Tl2PdBr2Cl4 [I4/mmm]; HSE06; calculated minimum vertical band gap 1.591 eV
CdGeTeO6 [P312]; HISS; calculated minimum vertical band gap 5.338 eV; hole effective mass m_h* harmonically averaged over directions 1.023 m0
GaZn2AgS4 [I-42m], (100) face, 5.5 Å thick film; HSE06; calculated minimum vertical band gap 2.654 eV
Cd4HgS2Se3 [R3m], (11-20) surface, 4.2 Å film; HSE06; calculated minimum vertical band gap 2.654 eV
GaCuBeSe3 [Cm]; PBEsol; calculated minimum vertical band gap 0.614 eV
MgZnS2 [P3m1], (11-20) surface, 7.8 Å film; HSE06; calculated minimum vertical band gap 4.102 eV
WMoS3Se [Cm], sheet, 1 layer; GW (G0W0@r2SCAN); calculated minimum vertical band gap 2.570 eV
AuCsS [Cmcm], (100) face, 10.4 Å thick film; HSE06; calculated minimum vertical band gap 2.674 eV
RbIO2F2 [Pca21], (100) face, 8.4 Å thick film; r2SCAN; calculated minimum vertical band gap 4.618 eV
Zr3HfS8 [P2/m], ultrathin sheet, thickness of 2 layers; MGGAC; calculated minimum vertical band gap 1.797 eV
WMoO6 [Pm], sheet, 2 layers; HSE06; calculated minimum vertical band gap 2.986 eV
HfSe2 [R-3m], sheet, 2 layers; HSE06+D3; calculated minimum vertical band gap 2.247 eV; vs experiment: bulk HfSe2 (1T, P-3m1): smallest direct gap = 2.02 eV (reflectivity)
SnPb4S4Se [Imm2], (010) face, 5.9 Å thick film; HSE06; calculated minimum vertical band gap 1.966 eV
SnZnPSb [Cc], (010) face, 12.7 Å thick film; HSE06; calculated minimum vertical band gap 1.339 eV
Cd2STe [Pmc21], (010) surface, 15.0 Å film; HSE06; calculated minimum vertical band gap 1.513 eV
Pb3S2Se [P21/m], (010) surface, 4.2 Å film; HSE06; calculated minimum vertical band gap 2.490 eV